Calculated properties

- TlGaTe2 [I4/mcm]: r2SCAN+rVV10 longitudinal velocity of sound 2.69 km/s, shear-wave speed 1.54 km/s, T$_{D}$ 161 K [measured: Debye temperature 155 K (TlSe type)]
- θ-Fe$_{4}$Al$_{13}$ [C2/m]: revPBE+D3 longitudinal velocity of sound 7.90 km/s, shear-wave speed 4.65 km/s, T$_{D}$ 640 K
- A15 V$_{3}$Ga [Pm-3n]: r2SCAN+rVV10 longitudinal velocity of sound 5.89 km/s, shear-wave speed 3.18 km/s, T$_{D}$ 441 K [measured: Debye temperature 310 K (A15, calorimetric)]
- cubic La$_{3}$Te$_{4}$ [I-43d]: DFT (r2SCAN) longitudinal velocity of sound 3.51 km/s, shear-wave speed 1.79 km/s, T$_{D}$ 187 K [measured: Debye temperature 205 K (calorimetric, low-temperature heat capacity)]
- half-Heusler MnNiSb: LAK longitudinal velocity of sound 4.83 km/s, shear-wave speed 2.73 km/s, T$_{D}$ 345 K [measured: Debye temperature 312 K (bulk, from wave vector dependent scattering, inelastic neutron scattering)]
- α-Bi2O3 [P21/c]: vdW-DF3-opt2 longitudinal velocity of sound 3.41 km/s, shear-wave speed 1.85 km/s, T$_{D}$ 238 K [measured: Debye temperature 316 K (α)]
- tetragonal LaPd$_{2}$As$_{2}$ [I4/mmm]: rev-vdW-DF2 longitudinal velocity of sound 4.23 km/s, shear-wave speed 2.04 km/s, T$_{D}$ 252 K [measured: Debye temperature 261 K (calorimetric, low-temperature specific heat)]
- orthorhombic SnS [Pnma]: optB86b-vdW longitudinal velocity of sound 3.53 km/s, shear-wave speed 2.08 km/s, T$_{D}$ 232 K [measured: longitudinal speed of sound 3715 m/s (ultrasonic pulse echo), transverse speed of sound 1701 m/s (ultrasonic pulse echo), Debye temperature 270 K (orthorhombic, 80 K)]
- clathrate-I Ba$_{4}$Au$_{3}$Ge$_{20}$: DFT (LDA) longitudinal velocity of sound 3.91 km/s, shear-wave speed 1.99 km/s, T$_{D}$ 234 K [measured: Debye temperature 249 K (type-I clathrate, calorimetric, heat capacity)]
- layered perovskite Sr2RuO4 [I4/mmm]: r2SCAN+D3 longitudinal velocity of sound 6.58 km/s, shear-wave speed 3.67 km/s, T$_{D}$ 505 K [measured: Debye temperature 417 K (polycrystal, calorimetric, low-temperature limit, fit 4-12 K, relaxation calorimetry)]
- rocksalt NiO: r2SCAN+U longitudinal velocity of sound 7.25 km/s, shear-wave speed 3.99 km/s, T$_{D}$ 631 K [measured: longitudinal speed of sound 6.6 km/s (293 K), transverse speed of sound 3.65 km/s (298 K), Debye temperature 595 K (NaCl-type, T -> 0 K)]
- B3 AlP: SCAN longitudinal velocity of sound 8.27 km/s, shear-wave speed 4.72 km/s, T$_{D}$ 566 K [measured: Debye temperature 687 K (300 K)]